crystal  space group  system  theory  remark  top optical phonon [cm⁻¹]  measured
ZnCuPtTa  #216  -  GAM  without LO-TO splitting  195  -
AlGa$_{2}$Cu$_{3}$  #123  -  DFT-PBEsol  without LO-TO splitting  319  -
TlGaF6  R-3  -  DFT-PBEsol  without LO-TO splitting  574  -
Al$_{6}$Cu$_{2}$RhPt$_{3}$  #107  -  PET-OMat-S (machine-learned potential)  without LO-TO splitting  331  -
ordered Si$_{0.125}$Ge$_{0.875}$  #115  -  GFN1-xTB (tight binding)  without LO-TO splitting  311  -
OsGaTl  I4mm  -  DFT-PBEsol  without LO-TO splitting  211  -
CaYIr2Ga  Imm2  +3% shear strain between [001] and [100]  DFT-PBEsol  without LO-TO splitting  235  -
orthorhombic SnCd$_{2}$O$_{4}$  -  ε$_{biax}$ = +2.4% in the (100) plane  DFT (r2SCAN)  without LO-TO splitting  606  -
MgSO$_{4}$  #82  -  DFT-PBEsol  without LO-TO splitting  1111  MgSO4 (Pnma): highest zone-centre phonon = 1256 cm⁻¹ (powder, Raman spectroscopy)
InAuRa$_{2}$O$_{4}$  #123  ε$_{biax}$ = -0.75% in the (110) plane  PET-MAD-S 1.6 (machine-learned potential)  without LO-TO splitting  600  -
Au$_{2}$BaSiSe$_{2}$Te$_{2}$  #5  in the BaAg$_{2}$SiSe$_{2}$Te$_{2}$ lattice  PET-OMat-S (machine-learned potential)  without LO-TO splitting  377  -
GaCo$_{2}$Y$_{3}$  #123  in the Sc$_{3}$Co$_{2}$Ga lattice  SevenNet-l3i5 (machine-learned potential)  without LO-TO splitting  216  -